{"compound": "tetragonal Au3Mg4", "space_group": "I4/mmm", "system": "+3.6% (110) biaxial strain", "method": "rMS-RPBEl", "calculated E_gap [eV]": 0.0}
{"compound": "CdHgS2", "space_group": "R3m", "system": "+1.5% biaxial strain in the (10-10) plane, other dimensions held", "method": "LDA (VWN)", "calculated E_gap [eV]": 0.0}
{"compound": "B19 VPt", "space_group": "Pmma", "method": "r2SCAN", "calculated E_gap [eV]": 0.0}
{"compound": "Sr2FeIr4Ge3", "space_group": "P-4m2", "system": "-0.75% uniaxial strain along [110]", "method": "PBEsol", "calculated E_gap [eV]": 0.0}
{"compound": "rhombohedral Al4As3Sb", "space_group": "R3m", "method": "HSE06", "calculated E_gap [eV]": 1.3}
{"compound": "orthorhombic Lu2S3", "space_group": "Pnma", "method": "HSE06+D3(BJ)", "calculated E_gap [eV]": 1.4, "expt.": "Lu2S3 (R-3c): band gap 3.2 eV"}
{"compound": "trigonal SnPt4S4Se6", "space_group": "P3m1", "method": "rev-vdW-DF2", "calculated E_gap [eV]": 0.0}
{"compound": "trigonal InAl5As3P3", "space_group": "P3m1", "system": "[11-20] axis strained uniaxially by -2.25%", "method": "PBEsol+SOC", "calculated E_gap [eV]": 0.3}